At the PET-OMat-S (machine-learned potential) level, calcium silicon nitride [I-42d] shows an atomic volume of 12.3 Å^3/atom. Measurements on CaSiN2 (Pbca) find a volume of 12.11 Å³/atom (150 K, diffraction).

At the HSE06 level, the (100) BaMg$_{2}$Ga$_{6}$ surface [Immm] (slab thickness = 8.6 Å) (remark: doubtful) shows a D(E) averaged from about 0.2 eV below to about 0.2 eV above E$_{F}$ of 0.286 states/eV per atom.

At the r2SCAN level, a neutral K interstitial in KTiF2Cl2 [P4/mmm] (24-atom cell) (remark: doubtful: the cells may be in different spin or electronic states, so their differences needn't come from the stated change) shows a D(E) averaged from about 0.4 eV below to about 0.4 eV above E$_{F}$ of 0.251 states/eV per atom.

According to r2SCAN, Cl_Se in Zn3SSeTe [#44] (1 out of 5) has a lattice parameter a of 4.084 Å, a b of 4.085 Å, a cell parameter along the c axis of 17.13 Å, an average bond length at the dopant site (4 nearest neighbors) of 2.626 Å and a volume change per atom of 1.528 %.

At the PBEsol level, the (010) MgRhSi$_{2}$ surface [Cmcm] (slab thickness = 13.4 Å) shows a γ$_{surf}$ of 1.30 J m⁻².

At the PBEsol level, a (110)-oriented slab of Hf$_{2}$NbGa (about 7 Å thick, with zinc in place of the outermost gallium) shows an electron work function of 4.36 eV.

According to PBEsol, the (100) Ru$_{3}$Rh surface [Imm2] (slab thickness = 6.7 Å) has an electron work function of 4.59 eV.

According to HSE03, the (10-10) MgRh$_{3}$In$_{2}$ surface [P-3m1] (slab thickness = 15.5 Å) (remark: doubtful: it includes the strain energy of another functional's geometry) has a γ$_{surf}$ of 1.90 J m⁻².

At the r2SCAN level, the (110) V$_{2}$Pd$_{3}$ surface [I4/mmm] (slab thickness = 7.6 Å) (remark: doubtful: the cells may be in different spin or electronic states, so their differences needn't come from the stated change) shows a D(E) averaged from about 0.2 eV below to about 0.2 eV above E$_{F}$ of 0.823 states/eV per atom.

According to r2SCAN+D3(BJ), neutral lithium in an interstitial position (Li$_{\mathrm{i}}$) in TiP$_{2}$S$_{6}$ [R3] (36-atom cell, μ$_{i}$ = μ$_{i}$(pure element)) has a formation energy E$_{f}$ of -2.35 eV.

At the PBEsol level, CaNi$_{2}$In$_{2}$ [C2/m] shows an atomic volume of 19.6 Å^3/atom.

According to PET-OMAD-S (machine-learned potential), Hg4Si3GeS4 [Cm] has an atomic volume of 20.8 Å^3/atom.

At the r2SCAN+D3(BJ)-ATM level, Al substituting for Cu in CuMoO4-III [P-1] (1 in 4) (remark: not the ground state; doubtful: it includes the strain energy of another functional's geometry) shows an energy of substitution of -6.01 eV.

According to PBEsol, the (11-20) CaLa$_{2}$Ir surface [R-3m] (slab thickness = 4.1 Å) has an electron work function of 2.83 eV.

At the PBEsol level, the (010) BaCu$_{2}$P$_{4}$ surface [Fddd] (slab thickness = 5.0 Å) shows an electron affinity χ of 3.31 eV.

At the r2SCAN+SOC level, the (111) Zr$_{2}$Ir$_{6}$B surface [Fm-3m] (slab thickness = 13.9 Å) shows a D(E) averaged from about 0.2 eV below to about 0.2 eV above E$_{F}$ of 0.437 states/eV per atom.

At the r2SCAN+rVV10 level, an aluminum substitutional on platinum (AlPt) (next to 11 Cu and 1 Pt) in Pt$_{3}$Cu$_{8}$ [C2/m] (substitution level 1/9) (remark: doubtful: it includes the strain energy of another functional's geometry) shows an energy of substitution of -0.57 eV.

According to PET-OMAD-S (machine-learned potential), a tantalum substitutional on zirconium (TaZr) in Zr$_{2}$N$_{2}$Te [P-3m1] (substitution level 1/12) has an energy of substitution of 1.68 eV.

According to PBEsol, Re substituting for Zn in zinc-blende ZnS [F-43m] (12.5% Re) has a net magnetic moment of the simulation cell (spin only) of 0.921 Bohr magnetons and a maximum spin magnetic moment on a single atom of 0.397 Bohr magnetons.

According to HSE06, the (11-20) surface of Rb-Li-Ac-Bi compound RbLi2AcBi2 [#164] (4.9 Å thick film) has a ⟨d$_{NN}$⟩ of 3.012 Å, a distance between the top and bottom atomic planes of the slab of 4.714 Å and a shortest nearest-neighbor distance of 2.771 Å.

According to PBEsol0, Al$_{2}$InSb$_{3}$ [Cmc2$_{1}$] has a ΔH$_{mix}$ relative to InSb (P63mc) and AlSb (P63mc) of -1.525 meV/atom.

According to PBEsol, a sulfur substitutional on oxygen (SO) (1-fold site) in Sn$_{3}$PO$_{4}$F$_{3}$ [P1] (substitution level 1/12) has an energy of substitution of 3.01 eV.

According to PBEsol+DMFT, HfTiNbMn$_{3}$ [I4/mmm] has a long-time d-shell moment in the paramagnet (maximum over sites) of 1.359 Bohr magnetons, a highest instantaneous on-site magnetic moment of the d electrons of 2.373 Bohr magnetons and an effective mass enhancement of 1.876.

At the PET-OMat-S (machine-learned potential) level, ScNi$_{2}$Ge$_{3}$ [I4/mmm] shows an enthalpy of formation of -0.49 eV/atom.

According to HSE06, Nb7ReRh8 [C2/m] (far pair) has a D(E) averaged from about 0.4 eV below to about 0.4 eV above E$_{F}$ of 0.583 states/eV per atom.

According to HSE06, the (100) Ta$_{8}$Pd surface [I4/mmm] (slab thickness = 19.3 Å) (remark: doubtful: it includes the strain energy of another functional's geometry) has a γ$_{surf}$ of 3.36 J m⁻².

According to r2SCAN, an antimony substitutional on aluminum (SbAl) (6-fold site) in delta-Al$_{3}$Ni$_{2}$ [P-3m1] (substitution level 1/18) has a lattice parameter a of 4.034 Å, a cell parameter along the c axis of 4.885 Å, an average bond length at the dopant site (6 nearest neighbors) of 2.477 Å and a volume change per atom of 1.902 %.

At the PBEsol level, MnCo$_{3}$Al$_{4}$ [P4/mmm] (remark: without LO-TO splitting) shows a maximum zone-center phonon frequency (no LO-TO splitting) of 411 1/cm.

According to HSE06, La$_{2}$BiSbO$_{8}$ [I-4] (remark: doubtful: the cell and its end members may not have kept one structure) has a ΔH$_{mix}$ relative to LaBiO$_{4}$ (I41/a) and LaSbO$_{4}$ (I41/a) of 2.554 meV/atom.

According to PBEsol, hcp gold [P6$_{3}$/mmc] has an atomic volume of 17.3 Å^3/atom. Experiment gives it a volume of 17.77 Å³/atom (diffraction).

At the PBEsol level, Ge substituting for As (site 2 of 2) in In7P3As4 [R3] (1 in 8) (remark: doubtful) shows a net magnetic moment of the simulation cell (spin only) of 0.212 Bohr magnetons and a maximum spin magnetic moment on a single atom of 0.031 Bohr magnetons.

At the r2SCAN level, Ca$_{2}$CrTaO$_{6}$ [C2/m] (remark: not the ground state) shows a lattice parameter a of 9.418 Å, a b of 5.478 Å and a cell parameter along the c axis of 5.479 Å.